Simulation summary

Calculations on Al2SSe2 (P-3m1) with rev-vdW-DF2 yield a compression modulus of 39 GPa.
With DFT-r2SCAN, we obtain for Ti3YN4 (P63/mmc, No. 194) (with the lattice vectors of YHf3N4) a compression modulus of 125 GPa.
Experimentally, CO2 (Pa-3) has a bulk modulus of 8 GPa (from measured speeds of sound). With MACE-MPA-0+D3(BJ) (machine-learned potential), we obtain for carbon dioxide (P42/mnm, No. 136) (remark: doubtful: it relaxed to a cell whose proportions differ from the given one's by over 8%) a compression modulus of 8 GPa.
With PET-MAD-S 1.6 (machine-learned potential), we obtain for AuPt3Zr2Hf2 (P1, No. 1) a compression modulus of 118 GPa.
Calculations on CoV2Ti (Immm, No. 71) with DFT-r2SCAN yield a compression modulus of 193 GPa.
Calculations on Zn4MgSTe4 (I-4m2, No. 119) with SevenNet-l3i5 (machine-learned potential) yield a compression modulus of 47 GPa.
With DFT-HSE06, we obtain for Pd2AsTe (P-6m2, No. 187) a compression modulus of 122 GPa.
Calculations on Na2AgTlF6 (R3) with PET-MAD-S 1.6 (machine-learned potential) yield a compression modulus of 42 GPa.
With DFT (LDA), we obtain for Co6NiGe (P-6m2, No. 187) a compression modulus of 252 GPa.
Calculations on Pt5Y2Si2 (P4/mmm, No. 123) with DFT-PBEsol yield a compression modulus of 176 GPa.
With DFT-r2SCAN, we obtain for TaBa2GeO6 (P4/mmm, No. 123) a compression modulus of 128 GPa.
With DFT-HSE06, we obtain for AuFe (P4/mmm, No. 123) a compression modulus of 111 GPa.
With DFT-HSE06, we obtain for MoV3N2 (P3m1, No. 156) a compression modulus of 280 GPa.
Calculations on CoCaGe (Pnma, No. 62) (P = 6 GPa) with PET-OMAD-S (machine-learned potential) yield a compression modulus of 116 GPa.
Calculations on Ru2MnMg (R-3m, No. 166) with PET-OMat-S (machine-learned potential) yield a compression modulus of 181 GPa.
Calculations on BiCo3 (I4/mmm, No. 139) with PET-OMat-S (machine-learned potential) yield a compression modulus of 133 GPa.
Calculations on RuNiF6 (R-3) with MACE-MPA-0 (machine-learned potential) yield a compression modulus of 21 GPa.
With DFT-r2SCAN, we obtain for RhAl2 (Fm-3m) a compression modulus of 136 GPa.
With DFT-PBEsol, we obtain for TiGeO4 (Cmmm) (remark: doubtful: two programs disagree under PBEsol) a compression modulus of 227 GPa.
Calculations on CdClI (P21/m, No. 11) with rev-vdW-DF2 yield a compression modulus of 16 GPa.
Calculations on Pd4Ni2Co6Fe3 (P1, No. 1) with EAM (force field) yield a compression modulus of 160 GPa.
With DFT-r2SCAN, we obtain for Ir2FeMg (Fm-3m, No. 225) a compression modulus of 208 GPa.
Calculations on Ir7V (P-6m2, No. 187) with DFT-r2SCAN yield a compression modulus of 362 GPa.
With DFT-HSE06, we obtain for Zr4Si2CN (P-3m1, No. 164) (with the lattice vectors of Ti4Si2CN) a compression modulus of 401 GPa.
Calculations on Pd8Rh (I4/mmm, No. 139) with GFN1-xTB (tight binding) yield a compression modulus of 150 GPa.
Experimentally, MnSi (P213) has a bulk modulus of 164 GPa. Calculations on B20 MnSi (P213) with DFT-PBEsol yield a compression modulus of 219 GPa.
With DFT (LDA), we obtain for RbCs3Se2 (P-4m2, No. 115) a compression modulus of 18 GPa.
Calculations on IrMoTaMn (P-43m, No. 215) with PET-OMat-S (machine-learned potential) yield a compression modulus of 226 GPa.
With SevenNet-l3i5 (machine-learned potential), we obtain for PtFe3Hf4 (Pmmm, No. 47) a compression modulus of 169 GPa.
Calculations on Ga6P4SbAs (C222, No. 21) with GFN1-xTB (tight binding) yield a compression modulus of 65 GPa.
With PET-MAD-S 1.6 (machine-learned potential), we obtain for GaAl4As5 (I-4, No. 82) a compression modulus of 67 GPa.
With DFT-PBEsol, we obtain for NiHfC2 (P4/nmm, No. 129) a compression modulus of 255 GPa.